DFT results

zincblende CSn (F-43m) by PET-MAD-S 1.6 (machine-learned potential) → average volume per atom 16 Å3/atom
AlIn3N4 (Cm) by r²SCAN → average volume per atom 14 Å3/atom
Cu₃Mn₂ (I4/mmm) by PBEsol → average volume per atom 12 Å3/atom
GeO₄Zr (I-4m2), pressure: 4 GPa by PBEsol → average volume per atom 12 Å3/atom; vs observed: GeO4Zr (I41/a) at ambient pressure: volume = 10.41 Å³/atom (diffraction)
orthorhombic LaO₃V, spins antiparallel between neighbouring (001) planes by PBE → average volume per atom 12 Å3/atom; vs observed: LaO3V (Pnma): volume = 12.08 Å³/atom (diffraction)
Hf₃N₅V₂ (Immm) by PBEsol → average volume per atom 10 Å3/atom
Ge₃Si₂Sn (I-4m2) by PBE → average volume per atom 24 Å3/atom
PbSi9 (C2) by PET-OMAD-S (machine-learned potential) → average volume per atom 17 Å3/atom
Au8TeS3Se4 (P3m1) by r²SCAN+D3(BJ) → average volume per atom 24 Å3/atom
ScAuH2F2 (R3m), at 1.5 GPa by PBE+D3(BJ) → average volume per atom 13 Å3/atom
BiCu₆In (Pmm2), +3.6% biaxial strain parallel to (001) by PET-OMat-S (machine-learned potential) → average volume per atom 16 Å3/atom
AsGa₆N₅ (Cm) by GFN1-xTB (tight binding) → average volume per atom 15 Å3/atom
Mo₃W (P2/m), ε_[100] = +3%, uniaxial by EAM (force field) → average volume per atom 16 Å3/atom
Al₅RuW₂ (P4/mmm) by PBEsol → average volume per atom 15 Å3/atom
Mn3Ga (Pm), +0.75% biaxial strain in the (001) plane by PBEsol → average volume per atom 12 Å3/atom
zinc-blende GaP (F-43m) by PBEsol → average volume per atom 20 Å3/atom; vs observed: volume = 20.24 Å³/atom (diffraction)
In3GaAl3Sb7 (R3m) by MACE-MPA-0 (machine-learned potential) → average volume per atom 32 Å3/atom
AlGa₂InP₄ (Pm), ε_[001] = +1%, uniaxial by PBE → average volume per atom 22 Å3/atom
AuInO (P-42m), pressure: 6 GPa by PBEsol → average volume per atom 18 Å3/atom
NaAsF6 (R-3) by PBE+D3 → average volume per atom 14 Å3/atom
Ag₂CuSn (Pmm2), ε_[001] = -1%, uniaxial by PET-OMat-S (machine-learned potential) → average volume per atom 18 Å3/atom
EuGeN₂ (P3m1), +1% biaxial strain parallel to (0001) by PBEsol → average volume per atom 16 Å3/atom
Ba₂O₉SrTi₃ (Cmmm), -1% biaxial strain parallel to (001) by r²SCAN → average volume per atom 12 Å3/atom
O₄SiZr (Cmmm) by r²SCAN → average volume per atom 10 Å3/atom; vs observed: O4SiZr (I41/amd): volume = 10.93 Å³/atom (diffraction)
TlAlPAs (P3m1) by PBEsol → average volume per atom 25 Å3/atom
SSeSn (P2/m) by PBE+D3(BJ) → average volume per atom 24 Å3/atom
C11b NbSi₂ (I4/mmm) by SevenNet-0 (machine-learned potential) → average volume per atom 15 Å3/atom; vs observed: NbSi2 (P6222): volume = 14.60 Å³/atom (diffraction)
AuNa₂ (I4/mcm) by MACE-MPA-0 (machine-learned potential) → average volume per atom 26 Å3/atom; vs observed: volume = 25.31 Å³/atom (diffraction)
Ga₂InN₃ (I-4m2), +2% biaxial strain parallel to (001) by CHGNet 0.3.0 (machine-learned potential) → average volume per atom 13 Å3/atom
IrPtSi₂ (Pmn2₁) by MACE-MPA-0 (machine-learned potential) → average volume per atom 15 Å3/atom
MoSSe (P-6m2), ε_[11-20] = -0.5%, uniaxial by LDA → average volume per atom 18 Å3/atom
NbP₂Ta (P4/mmm) by PBE → average volume per atom 16 Å3/atom